| Compound | Space group | Functional | Remark | ΔEf [eV atom⁻¹] | experimental value |
|---|---|---|---|---|---|
| TiTaCu2 | Pmmm, No. 47 | LDA | - | 0.01 | - |
| MgHgTe2 | P3m1, No. 156 | MS-PBEl | - | -0.57 | - |
| CuInS2 (copper indium sulfide) | P3m1, No. 156 | r²SCAN | - | -0.56 | CuInS2 (I-42d): formation enthalpy = -222 kJ/mol (give or take 0.034, from 902 to 1,110 K, by Knudsen-cell mass spectrometry) |
| Lu2S2Se | Immm, No. 71 | PET-MAD-S 1.6 (machine-learned potential) | - | -2.27 | - |
| CGe2Si5 | Pmm2 | HSE06 | - | 0.25 | - |
| Ba2CaV2O8 | R-3m, No. 166 | r2SCAN+D3(BJ) | - | -3.10 | - |
| Pb2SnZnSe4 | Pm, No. 6 | PBEsol | - | -0.41 | - |
| MgZn3S2Te2 | Pm, No. 6 | r²SCAN | - | -0.82 | - |
| FrCs3Cl4 | Cmmm | PET-MAD-S 1.6 (machine-learned potential) | - | -2.22 | - |
| Sr2SnI6 | C2/m | LDA | doubtful: it includes the strain energy of another functional's geometry | -1.62 | - |
| Ti2As | P4/nmm | LDA | - | -0.97 | - |
| Hf2RuRh | Fm-3m | HSE06 | - | -0.97 | - |